crystal  space group  system  theory  remark  result  experiment
wurtz-kesterite Cu₂S₄SiZn  -  In at the Si position, 1-in-4 replacement  HSE06  -  computed largest gap near EF 2.693 eV; computed HOMO-LUMO energy gap ΔEHL 0.000 eV  undoped Cu2S4SiZn (α, orthorhombic): band gap 3.25 eV
cubic spinel Ge₃N₄  -  Rh at the Ge position (4-fold site), 1-in-12 replacement  B3LYP  doubtful: the run may have ended in a false, metastable or unconverged electronic or spin state  computed largest gap near EF 0.360 eV; computed HOMO-LUMO energy gap ΔEHL 0.000 eV; total magnetic moment per cell 0.250 μB; largest on-site spin moment 0.169 μB  -
rhombohedral gallium aluminum antimonide (GaAl₅Sb₆)  R3, #146  -  DD-r2SCANH  -  computed largest gap near EF 1.511 eV; computed HOMO-LUMO energy gap ΔEHL 1.511 eV  -
trigonal Cd₂MgSe₂Te  P3m1, #156  -  PBEsol+D3(BJ)  -  computed largest gap near EF 0.442 eV; computed HOMO-LUMO energy gap ΔEHL 0.442 eV  -
triclinic Cu₄Mg₂S₂SbSi₂Te₅  P1, #1  pair in the middle configuration  HSE06  -  computed largest gap near EF 1.189 eV; computed HOMO-LUMO energy gap ΔEHL 0.000 eV  -
MgZnSSe  Pm  As substituting for Se (site 4 of 4), 1 in 8  r2SCAN  -  computed largest gap near EF 1.979 eV; computed HOMO-LUMO energy gap ΔEHL 0.000 eV  -
Y3ScO6  R-3  V substituting for Sc (site 1 of 2), 1 in 4  DSH  -  computed largest gap near EF 6.434 eV; computed HOMO-LUMO energy gap ΔEHL 6.434 eV; total magnetic moment per cell 2 μB; largest on-site spin moment 1.868 μB  -
triclinic Ag₂AsO₆V  P-1, #2  Ge at the As position, 1-in-4 replacement  DD-RSH-CAM  -  computed largest gap near EF 2.545 eV; computed HOMO-LUMO energy gap ΔEHL 1.365 eV; total magnetic moment per cell 1 μB; largest on-site spin moment 0.318 μB  -
K2SrThS4  P2/m  -  LDA  -  computed largest gap near EF 2.239 eV; computed HOMO-LUMO energy gap ΔEHL 2.239 eV  -
Ruddlesden-Popper O₄Sr₂Ti  I4/mmm, #139  Sn at the Ti position, 1-in-5 replacement  GW (G0W0 from r2SCAN)  -  computed largest gap near EF 4.479 eV; computed HOMO-LUMO energy gap ΔEHL 4.479 eV  undoped O4Sr2Ti (I4/mmm): band gap 3.52 eV (powder, 295 K, diffuse reflectance)
tetragonal MgNOSc  P4/mmm, #123  -  HSE06  -  computed largest gap near EF 1.998 eV; computed HOMO-LUMO energy gap ΔEHL 1.998 eV  -
monoclinic ordered Mg₀.₈₇₅Zn₀.₁₂₅O  Cm, #8  neutral O vacancy defect (site 7 of 8), supercell of 32 atoms  HSE06  -  computed largest gap near EF 2.141 eV; computed HOMO-LUMO energy gap ΔEHL 2.141 eV  -
ScInN2  P1  Ti substituting for Sc (site 3 of 3), 1 in 6  PBEsol  -  computed largest gap near EF 1.730 eV; computed HOMO-LUMO energy gap ΔEHL 0.000 eV  -
hexagonal SSeSn  P6₃mc, #186  Ga at the Sn position, 1-in-8 replacement  DD-RSH-CAM  doubtful  computed largest gap near EF 0.754 eV; total magnetic moment per cell 1 μB; largest on-site spin moment 0.228 μB  SSeSn (alloy, P-3m1): band gap 1.59 eV (nanostructure, diffuse reflectance)
AlSBr  C2/m  Ge substituting for Al, 1 in 12  r2SCAN+D3(BJ)  -  computed largest gap near EF 1.573 eV; computed HOMO-LUMO energy gap ΔEHL 0.462 eV  -
monoclinic AsH₄NaO₅  P2₁/m, #11  -  vdW-DF-cx  -  computed largest gap near EF 4.291 eV; computed HOMO-LUMO energy gap ΔEHL 4.291 eV  -